Calculated properties

When hexagonal Si3C2Ge (space group No. 186) is calculated with PBEsol, the a is 3.214 angstrom, the unit-cell parameter c is 17.32 angstrom, the ρ_calc is 3.878 g/cm³ and the mean distance to the closest neighbouring atom is 1.971 angstrom.

We ran PBE on cubic Laves phase CaAl2 and found that its bulk modulus K is 56 GPa. As measured, CaAl2 (Fd-3m) has a bulk modulus of 47 GPa.

When monoclinic Na8Cu3Mn2O10 (space group No. 8) is calculated with PBE+U, the net spin moment is 0.5 μB/atom.

When A15 V3Pb (space group No. 223) is calculated with LDA (remark: doubtful: it includes the strain energy of another functional's geometry), the E_form is 0.2 eV/atom.

When ScNb2Ni2O9 (space group Cmc21) is calculated with r²SCAN, the largest local magnetic moment (spin contribution) is 1.350 μ_B.

We ran PBE+D3(BJ) on hexagonal WS2 (tungsten(IV) sulfide) (space group No. 194) (P = 1 GPa) (remark: without LO-TO splitting) and found that its top zone-centre optical mode is 441 cm^-1. Experiment gives WS2 (P63/mmc) at ambient pressure a highest zone-centre phonon of 438.3 cm⁻¹ (powder, 300 K, infrared reflectance).

When tetragonal AgLi3H8N4 (space group No. 82) (+1.5% (001) biaxial strain) is calculated with AM05, the electron effective mass m* is 0.50 m0.

We ran PET-OMAD-S (machine-learned potential) on β-lithium aluminide (space group No. 227) and found that its longitudinal sound speed in the polycrystalline material is 7.096 km s⁻¹, its polycrystalline transverse sound velocity is 4.248 km s⁻¹ and its Debye temperature derived from elastic moduli is 558.2 K.

When LiNbS3 (space group C2/m) is calculated with PBEsol, the average volume per atom is 19 Å3/atom.

We ran PBEsol on α-tungstia (space group No. 129) (-4.5% biaxial strain in (110), no Poisson relaxation) (remark: without LO-TO splitting) and found that its top zone-centre optical mode is 1201 cm^-1.

When rhombohedral PtNi6 (space group No. 166) (spin-polarized, FM) is calculated with PBE, the E_form is 0.0 eV/atom.

We ran r²SCAN on tetragonal KScAg4O4 (space group No. 119) and found that its electron effective mass m* is 0.39 m0.

When PdPtNi2 (space group P4mm) is calculated with MACE-MPA-0 (machine-learned potential), the bulk modulus K is 206 GPa.

When wurtzite boron monophosphide (+1% (0001) biaxial strain) is calculated with SCAN (remark: without LO-TO splitting), the top zone-centre optical mode is 807 cm^-1. Measurements on unstrained BP (zinc blende, F-43m) find a highest zone-centre phonon of 794 cm⁻¹ (300 K, Raman scattering).

When CaSc2TiO6 (space group Imm2) is calculated with rigid-ion Morse (force field), the average volume per atom is 12 Å3/atom.

When KTl2Bi (space group Fm-3m) is calculated with PBE, the average volume per atom is 34 Å3/atom.

When Li3In2 (space group R-3m) is calculated with LAK, the E_form is -0.3 eV/atom. Experimentally, it has a formation enthalpy of -130.5 kJ/mol (298 K, solution calorimetry in liquid tin).

When monoclinic BaCaAl7Ga (space group No. 3) (-1% (010) biaxial strain) is calculated with PBE (remark: doubtful), the density of states within about 0.2 eV of the Fermi energy is 0.241 states/eV per atom.

We ran rev-vdW-DF2 on trigonal Mo2SeTe3 (space group No. 156) (uniaxial [0001] strain of -2%) and found that its strain energy per atom is 1.751 meV per atom and its uniaxial normal stress (compression negative) is -1.121 GPa.

We ran LDA on trigonal Ga2SeS (space group No. 164) (ordered, space group P-3m1, 0% unlike pairs) (remark: doubtful: it includes the strain energy of another functional's geometry) and found that its ΔE vs. P-6m2 order is -0.229 meV per atom.

We ran PET-OMat-S (machine-learned potential) on Ti2O3 (space group P-31c) and found that its average volume per atom is 11 Å3/atom. Experimentally, Ti2O3 (R-3c) has a volume of 10.53 Å³/atom (diffraction).

When YAlO3 (space group R-3c) is calculated with PBE, the calculated lowest direct bandgap is 5.118 eV.

We ran PBE on HfWTi2Si4 (space group Pm) and found that its average volume per atom is 15 Å3/atom.

We ran optB88-vdW on WC-type MoN (space group P-6m2) and found that its average volume per atom is 10 Å3/atom. Experimentally, MoN (P63mc) has a volume of 10.01 Å³/atom (diffraction).